PBEsol run on Ti-Ta-Nb-Mo compound TiTaNbMo6 (Fmm2, orthorhombic) finished: density of states within about 0.4 eV of the Fermi level = 0.707 states/eV per atom
rSCAN run on ordered ScSe0.25S0.75 (Pm-3m, cubic), Vac_Se^0, 32-atom supercell finished: density of states within about 0.4 eV of the Fermi level = 0.588 states/eV per atom
PBEsol run on TaReSi (P31m), V substituting for Ta, 1 in 9 finished: density of states within about 0.4 eV of the Fermi level = 0.587 states/eV per atom
r2SCAN+rVV10 run on Ti-Ta-Co-Cu compound TiTa3Co7Cu (P3m1, trigonal) (remark: doubtful) finished: density of states within about 0.4 eV of the Fermi level = 1.046 states/eV per atom, spin polarisation near the Fermi level = -8.06 %, largest spin moment on one atom = 1.613 μB
r2SCAN+SOC run on WMo8Pt3 (P2/m), neutral Pt-on-Mo antisite (site 5 of 5), 24-atom cell finished: density of states within about 0.4 eV of the Fermi level = 0.744 states/eV per atom
rev-vdW-DF2 run on zeta′-Au5Sn finished: density of states within about 0.4 eV of the Fermi level = 0.277 states/eV per atom
r2SCAN run on Pd2Si (P31m), Na substituting for Si (site 2 of 2), 1 in 9 finished: density of states within about 0.4 eV of the Fermi level = 0.283 states/eV per atom
AM05 run on C40 tantalum digermanide (P6_422, hexagonal) finished: density of states within about 0.4 eV of the Fermi level = 0.322 states/eV per atom
HSE06 run on Mg-Ir-In compound MgIr2In (P4/mmm, tetragonal), Ir_In^0, 32-atom supercell finished: density of states within about 0.4 eV of the Fermi level = 0.303 states/eV per atom
PBEsol run on Co-Au-In compound CoAu5In2 (Pm, monoclinic) finished: density of states within about 0.4 eV of the Fermi level = 0.612 states/eV per atom, spin polarisation near the Fermi level = -44.28 %, largest spin moment on one atom = 1.355 μB
WC run on zirconium tantalum aluminum carbide (Zr3Ta3Al2C4) (P3m1, trigonal) finished: density of states within about 0.4 eV of the Fermi level = 0.320 states/eV per atom
PBEsol run on Sr-Ir-Zn compound SrIr5Zn7 (C2, monoclinic), Al_Zn (next to 4 Ir and 6 Zn), site fraction 1/14 finished: density of states within about 0.4 eV of the Fermi level = 0.564 states/eV per atom
HSE06 run on ordered Sr0.5Ca0.5Bi3 (P4/mmm, tetragonal), Y_Sr, site fraction 1/4 (remark: doubtful) finished: density of states within about 0.4 eV of the Fermi level = 0.480 states/eV per atom
OFR2 run on Mg-Au-Al compound MgAu5Al (P4/mmm, tetragonal), Vac_Au^0 (11-fold site), 28-atom supercell finished: density of states within about 0.4 eV of the Fermi level = 0.302 states/eV per atom
HSE06 run on Si6GeSn5 (Cm), neutral Si-on-Sn antisite (site 4 of 5), 36-atom cell finished: density of states within about 0.4 eV of the Fermi level = 0.053 states/eV per atom
r2SCAN run on Ca-Ag-Ga-Al compound Ca2Ag3Ga4Al (P-4m2, tetragonal), Vac_Ag^0 (8-fold site), 30-atom supercell finished: density of states within about 0.4 eV of the Fermi level = 0.432 states/eV per atom
r2SCAN run on Sr-Ga-Bi compound SrGaBi (Pnma, orthorhombic) finished: density of states within about 0.4 eV of the Fermi level = 0.163 states/eV per atom
rSCAN run on 1T-platinum(IV) selenide, Fe_Pt, site fraction 1/9 finished: density of states within about 0.4 eV of the Fermi level = 0.220 states/eV per atom, spin polarisation near the Fermi level = -24.70 %, net spin moment of the cell = 1.066 μB, largest spin moment on one atom = 1.286 μB
HSE06 run on ordered Zr0.25Ti1.75C (Pm, monoclinic), Vac_C^0 (site 2 of 3), 36-atom supercell finished: density of states within about 0.4 eV of the Fermi level = 0.506 states/eV per atom
PBEsol run on Mn-Co compound MnCo3 (P-6m2, hexagonal) (remark: doubtful) finished: density of states within about 0.4 eV of the Fermi level = 1.314 states/eV per atom, spin polarisation near the Fermi level = -0.73 %, largest spin moment on one atom = 1.478 μB [measured: Co0.75Mn0.25 (alloy, Fm-3m): ordered moment 0.6 μB (for Co, average moment)]
LDA run on Ca-Mg-Ga compound Ca4MgGa3 (P4/mmm, tetragonal), Hg_Ga (site 1 of 3), site fraction 1/12 finished: density of states within about 0.4 eV of the Fermi level = 0.510 states/eV per atom
r2SCAN run on EuAg4In8 (C2/m), neutral In vacancy (site 2 of 4), 26-atom cell finished: density of states within about 0.4 eV of the Fermi level = 0.573 states/eV per atom, spin polarisation near the Fermi level = 44.22 %, net spin moment of the cell = 14.1 μB, largest spin moment on one atom = 6.544 μB
PBEsol run on BaSrPt2Ga2 (P-3m1), K substituting for Ba, 1 in 4 finished: density of states within about 0.4 eV of the Fermi level = 0.599 states/eV per atom
r2SCAN run on TiIr2RhAl4 (R-3m), Ga substituting for Al (8-fold site), 1 in 16 (remark: not the ground state) finished: density of states within about 0.4 eV of the Fermi level = 0.448 states/eV per atom, spin polarisation near the Fermi level = 56.76 %, net spin moment of the cell = 7.181 μB, largest spin moment on one atom = 1.179 μB